First-principles data

Task: estimate the SevenNet-0 (machine-learned potential) result for monoclinic lithium yttrium tantalum oxide Li$_{4}$YTaO$_{6}$ (space group C2, #5) (uniaxial [100] strain of +2.4%).
Answer: energy relative to the unstrained structure 1.345 meV/atom and uniaxial normal stress (compression negative) 1.628 GPa

Task: estimate the WC result for orthorhombic Ni-Cu compound NiCu$_{3}$ (space group Cmmm, #65) (under 4.5 GPa).
Answer: average DOS within approximately ±0.2 eV of the Fermi level 0.500 states/eV per atom and average Fermi velocity 5.544 10⁵ m/s

Q: What does GGA-PBEsol give for Pt6ZnSn (space group P4/mmm) (-1.2% uniaxial strain along [001])?
A: The average DOS within approximately ±0.2 eV of the Fermi level is 0.698 states/eV per atom, the energy relative to the unstrained structure is 1.024 meV/atom and the uniaxial normal stress (compression negative) is -1.709 GPa.

Task: estimate the MS2 result for trigonal scandium gallium aluminum nitride ScGaAlN$_{3}$ (space group P3m1, #156).
Answer: calculated E$_{g}$^dir 2.417 eV

Q: What does PET-OMat-S (machine-learned potential) give for monoclinic tantalum gallium arsenide TaGaAs (space group C2, #5)?
A: The volume is 16.6 Å³ per atom.

Measurements on PbTiO3 (I4/m) find a volume of 14.65 Å³/atom (293 K, diffraction).
Task: estimate the GGA-PBE result for pre-perovskite PbTiO3 (space group I4/m).
Answer: volume 15.3 Å³ per atom

Q: What does CHGNet 0.3.0 (machine-learned potential) give for Ni₂ErSi₂ (space group I4/mmm) (+3% biaxial strain in the (100) plane)?
A: The energy relative to the unstrained structure is 10.82 meV/atom and the average in-plane normal stress (+ tensile, − compressive) is 3.703 GPa.

Task: estimate the LDA result for tetragonal strontium titanium ruthenium oxide Sr$_{2}$TiRuO$_{6}$ (space group P4/mmm, #123).
Answer: formation energy per atom -3.01 eV per atom

Task: estimate the rSCAN result for tetragonal Ti-Co-Al compound TiCo$_{2}$Al (space group P4/mmm, #123).
Answer: volume 12.2 Å³ per atom

Q: What does PBE+D3(BJ) give for tetragonal Ca$_{2}$H$_{2}$ClBr (space group P4mm, #99) (-1% isotropic strain within the (001) plane) (remark: without LO-TO splitting)?
A: The maximum zone-center phonon frequency (no LO-TO splitting) is 1044 cm-1.

Q: What does PBE+D3(BJ) give for In2Ga2S3Se (space group Pm) (remark: doubtful: it includes the strain energy of another functional's geometry)?
A: The formation energy per atom is -0.60 eV per atom.

Q: What does GGA-PBE give for a sheet of CrTaS4 (remark: not the ground state)?
A: The net magnetic moment μ is 0.45 μ_B/atom.

In the lab, unstrained RuAl (Pm-3m) shows a band gap of 0 eV (metallic, no gap).
Task: estimate the GGA-PBE result for B2 ruthenium aluminide (uniaxial [001] strain of -2.4%).
Answer: calculated bandgap energy 0.00 eV

In experiments on CdTe (F-43m), the band gap is 1.5 eV (bulk).
Q: What does HSE06@PBE give for hexagonal CdTe (cadmium telluride) (space group P6$_{4}$22, #181)?
A: The calculated bandgap energy is 0.86 eV.

In experiments on unstrained CuInSe2 (chalcopyrite, I-42d), a = 5.785, c = 11.57 Å (298 K) and the density is 5.77 g/cm³.
Task: estimate the GGA-PBE result for chalcopyrite copper indium diselenide (space group I$\bar{4}$2d, #122) (+0.5% isotropic strain within the (110) plane).
Answer: unit-cell edge length a 5.875 Å, lattice parameter c 11.88 Å, density 5.449 g/cm3, mean nearest-neighbour (NN) spacing 2.504 Å, minimum distance from In to its nearest neighbors 2.660 Å and largest In–ligand distance in the first coordination shell 2.664 Å

Q: What does PBE+D3(BJ) give for Ge9Sn2Si (space group Cm) (-0.75% uniaxial strain along [001])?
A: The average DOS within approximately ±0.4 eV of the Fermi level is 0.046 states/eV per atom.

Task: estimate the PET-MAD-S 1.6 (machine-learned potential) result for tetragonal lead barium zirconium oxide PbBaZr$_{2}$O$_{6}$ (space group P4/mmm, #123) (uniaxial [100] strain of -1%).
Answer: volume 14.5 Å³ per atom

Q: What does r²SCAN give for rhombohedral gallium aluminum oxide Ga$_{3}$AlO$_{6}$ (space group R3, #146)?
A: The volume is 9.4 Å³ per atom.

Experiment gives CaFCl (P4/nmm) at ambient pressure a volume of 17.23 Å³/atom (diffraction).
Task: estimate the GGA-PBEsol result for rorisite (CaFCl) (space group P4/nmm, #129) (under 5 GPa).
Answer: volume 15.6 Å³ per atom

Experimentally, unstrained ZnS (sphalerite, F-43m) has a band gap of 3.6 eV.
Task: estimate the GGA-PBE result for zinc-blende ZnS (space group F-43m) (-1% biaxial strain in the (001) plane).
Answer: calculated bandgap energy 2.01 eV

Q: What does PBEsol+D3 give for tetragonal Cs$_{2}$Mg$_{2}$SbBi (space group P4mm, #99)?
A: The electron effective mass m* is 0.29 mₑ.

In experiments on unstrained AgNbO3 (phase not stated), the band gap is 2.9 eV.
Q: What does GGA-PBEsol give for tetragonal silver niobium oxide (-2% isotropic strain within the (001) plane)?
A: The calculated bandgap energy is 0.75 eV.

Task: estimate the GGA-PBEsol result for rhombohedral cobalt nickel titanium oxide CoNiTi$_{2}$O$_{6}$ (space group R3, #146) (uniaxial [0001] strain of +1%).
Answer: unit-cell edge length a 4.997 Å, lattice parameter c 13.78 Å, density 5.170 g/cm3, mean nearest-neighbour (NN) spacing 1.905 Å, minimum distance from Ti to its nearest neighbors 1.874 Å and largest Ti–ligand distance in the first coordination shell 2.098 Å

Q: What does PET-MAD-S 1.6 (machine-learned potential) give for rhombohedral Rh-Pd compound RhPd (space group R$\bar{3}$m, #166) (+2.25% isotropic strain within the (0001) plane)?
A: The energy relative to the unstrained structure is 17.40 meV/atom and the average in-plane normal stress (+ tensile, − compressive) is 8.235 GPa.

Task: estimate the PBE+U result for EuNi9Si4 (space group I4/mcm).
Answer: formation energy per atom -0.52 eV per atom

Task: estimate the MACE-MPA-0 (machine-learned potential) result for cubic nickel palladium rhodium sulfide NiPdRh$_{4}$S$_{8}$ (space group F$\bar{4}$3m, #216).
Answer: lowest Γ-point phonon frequency excluding acoustic modes (imaginary reported as negative) 78.03 cm-1

Measurements on NiP2 (C2/c) find a volume of 14.59 Å³/atom (diffraction).
Task: estimate the MACE-MPA-0+D3(BJ) (machine-learned potential) result for monoclinic nickel diphosphide (space group C2/c, #15).
Answer: volume 14.1 Å³ per atom

Q: What does PET-OMAD-S (machine-learned potential) give for monoclinic Si$_{8}$C$_{7}$Ge (space group Pm, #6) (uniaxial [001] strain of -1.2%)?
A: The energy relative to the unstrained structure is 1.924 meV/atom and the uniaxial normal stress (compression negative) is -4.579 GPa.

Experimentally, unstrained Cs3ZnCl5 (I4/mcm) has a volume of 34.39 Å³/atom (292 K, diffraction).
Task: estimate the GGA-PBEsol result for tetragonal cesium zinc chloride Cs$_{3}$ZnCl$_{5}$ (space group I4/mcm, #140) (uniaxial [100] strain of +0.5%).
Answer: volume 33.3 Å³ per atom

Q: What does LDA give for hexagonal zirconium cadmium tin carbide Zr$_{4}$CdSnC$_{2}$ (space group P$\bar{6}$m2, #187)?
A: The formation energy per atom is -0.75 eV per atom.

Task: estimate the SevenNet-l3i5 (machine-learned potential) result for monoclinic GeSi$_{3}$O$_{8}$ (space group P2/m, #10).
Answer: volume 8.4 Å³ per atom

Task: estimate the PBE0@PBE result for orthorhombic Ge$_{2}$N$_{2}$O (space group Cmc2$_{1}$, #36) (uniaxial [001] strain of -1%).
Answer: calculated bandgap energy 5.12 eV